Compound, Symmetry, Case, Functional, Remark, ω_max(Γ) [1/cm], lab value
Si2Ge3C, "Imm2, orthorhombic", shear strain of +1.5% between the [010] and [100] directions, r2SCAN, without LO-TO splitting, 651, -
Mo2WRu3Ni6, "C2/m, monoclinic", under biaxial strain of -1.2% in the (001) plane, r2SCAN, without LO-TO splitting, 269, -
LiBaGaSb2, "I-4m2, tetragonal", -, MACE-MPA-0 (machine-learned potential), without LO-TO splitting, 300, -
hcp cadmium metal, -, -, PBEsol, without LO-TO splitting, 104, -
MgRh6Si4, P-6m2, -, PBEsol, without LO-TO splitting, 432, -
half-Heusler TiPdGe, -, under biaxial strain of +1.5% in the (110) plane, PBEsol, without LO-TO splitting, 247, -
Ca2BiNbO6, "C2/m, monoclinic", -, MACE-MPA-0 (machine-learned potential), without LO-TO splitting, 691, -
Cs3OI, "Pm-3m, cubic", at the lattice parameters of Rb3OI, r2SCAN, without LO-TO splitting, 125, -
LaYV2O8, "I-4, tetragonal", under biaxial strain of -2% in the (100) plane, PBEsol, without LO-TO splitting, 845, -
ordered Cd0.2Hg0.6Zn0.2Se, "Imm2, orthorhombic", -, PBEsol, without LO-TO splitting, 199, -
RbPN2, "Fd-3m, cubic", -, GAM, without LO-TO splitting, 1249, -
CsPbCO3F, P-6m2, "+1.5% biaxial strain in the (0001) plane, other dimensions held", PET-OMat-S (machine-learned potential), without LO-TO splitting, 1377, unstrained CsPbCO3F (P-6m2): highest zone-centre phonon = 1407 cm⁻¹ (vibrational spectroscopy)
In5N2As2Sb, "R3m, rhombohedral", -, r2SCAN, without LO-TO splitting, 520, -
V3ZrS5Te3, P3m1, on the lattice of Hf3ZrS5Te3, rVV10, without LO-TO splitting, 294, -
ordered GeS0.2Se0.2Te0.6, "Cm, monoclinic", under biaxial strain of -1% in the (001) plane, HSE06, without LO-TO splitting, 249, -
N2S3O2, "C2/c, monoclinic", under 2 GPa, HSE06+D3(BJ), without LO-TO splitting, 1269, -